Task: estimate the PBEsol result for ZnSnBiSb (Cc, No. 9).
Answer: near-Fermi-level density of states (DOS, window half-width ≈ 0.4 eV) 0.097 states/eV per atom

Q: What does M06-HF give for chalcopyrite copper thiogallate?
A: The strong optical absorption onset E_onset at 10 μm⁻¹ is 8.334 eV, the R at 589 nm is 11.08 %, the index of refraction n for 589 nm light is 1.998, the k (589 nm) is 0.000, the index of refraction n for 193 nm light is 2.228 and the k (193 nm) is 0.000.
When CuGaS2 (I-42d) is measured, the refractive index is 2.67 (chalcopyrite).

Q: What does PBEsol give for V₂MoRu₃ (P4/mmm, No. 123) (remark: without LO-TO splitting)?
A: The highest-frequency Γ mode without LO–TO splitting is 272 cm-1.

Task: estimate the r²SCAN result for molybdenum diarsenide (Cmc2₁, No. 36).
Answer: unit-cell parameter a 3.275 Å, b 11.76 Å and c-axis length 5.321 Å

Q: What does G0W0+BSE give for an atomically thin sheet of AsSeCl (P2₁/m, No. 11) (1-layer-thick film)?
A: The binding energy of the lowest Q = 0 exciton is 0.753 eV and the lowest optically allowed excitonic transition energy is 1.990 eV.

Task: estimate the PBEsol result for K₃MoSe₄ (I4̄3m, No. 217).
Answer: total magnetic moment per atom 0.11 Bohr magnetons per atom

Task: estimate the r²SCAN result for the Fe₂CoPt₃(001) surface (P2/m, No. 10) (film thickness 13.0 Å).
Answer: calculated band gap E_g 0.00 eV

Task: estimate the HISS result for ordered Si₀.₇₅Ge₀.₂₅S (Cm, No. 8).
Answer: directional harmonic mean hole mass ⟨1/m_h*⟩⁻¹ 0.330 m₀

Q: What does HSE06 give for an atomically thin sheet of MnNb₂S₆ (C2/m, No. 12) (1-layer-thick film) (remark: not the ground state)?
A: The electron work function is 5.98 eV.

Q: What does HSE12s give for Ca3Pt2Rh2Ge4 (Immm)?
A: The near-Fermi-level density of states (DOS, window half-width ≈ 0.4 eV) is 0.320 states/eV per atom.

Q: What does r2SCAN-L give for substitutional Hg on the Ga site (Hg_Ga) (site 1 of 3) in Ca₄MgGa₃ (P4/mmm, No. 123) (substitution level 1/12) (remark: doubtful: it includes the strain energy of another functional's geometry)?
A: The energy of substitution is -0.01 eV.

Q: What does SevenNet-0+D3(BJ) (machine-learned potential) give for calcium titanate-type magnesium aluminium oxide?
A: The mean atomic volume is 8.6 Å³ per atom.
Measurements on MgAl2O4 (Fd-3m) find a volume of 9.87 Å³/atom (diffraction).